Compound	Space group	Method	Mean atomic volume [A^3/atom]	lab value
Cr2LiMo3O12	#2	HSE06	14.4	-
Nb8O9N7	P1	r2SCAN	10.7	-
Bi2Th	#129	r2SCAN+rVV10	31.8	volume 31.27 Å³/atom (diffraction)
IrAg71Al8	P4/m	r2SCAN	17.0	-
PaTe3	#11	vdW-DF-cx	30.9	-
ordered Ga0.75Al0.25N	#38	HSE06	11.6	-
InNbO4Te2Ti4	#123	PBEsol	16.8	-
Ba2H4Pt	#62	r2SCAN+rVV10	17.8	-
Lu2PbSe4	#62	r2SCAN+rVV10	26.3	-
ordered Ba1.5Sr1.5BeO4	#155	PBE0	16.1	-
1T-titanium disulfide	-	optB86b-vdW	18.8	volume 19.14 Å³/atom (diffraction)
GaNb10O40ReSr8Tl4	#83	r2SCAN	14.5	-
Cs2O3Pb2	#199	r2SCAN+rVV10	26.1	-
polar corundum gallium ferrite	-	r2SCAN+U+rVV10	9.8	-
R-niobium pentoxide	-	rev-vdW-DF2	14.1	volume 14.64 Å³/atom (diffraction)
Ti4NbSbO13	P2/m	r2SCAN+U	12.8	-
Hg3Pb	Cmcm	r2SCAN	29.3	-
LiNbS8W3	#194	r2SCAN	18.4	-
B3AsO6	P212121	PBEsol	15.0	-
GeNb6O16	#9	r2SCAN	12.3	-
vanadium(III) sulfide	#11	r2SCAN+rVV10	17.0	-
MgAl15Hf7O36(PO4)	Pm	r2SCAN0	11.0	-
CuO3ScZn	#160	r2SCAN	12.4	-
Zn2PtO4	P4122	r2SCAN	11.1	-
BaCuP	#194	r2SCAN+rVV10	23.0	-
GeO4Pb	#88	r2SCAN	11.3	-
CaLaLiO6W	#2	r2SCAN	12.2	-
Al3Ga5GeO14	#146	r2SCAN	10.0	-
MoTe6W2	#63	optB86b-vdW	25.4	-
CsPt50	I4/m	PBEsol	15.3	-
As2S6Sr3	#161	optB86b-vdW	24.7	-
O32RuSn2TaZr12	#121	r2SCAN	11.2	-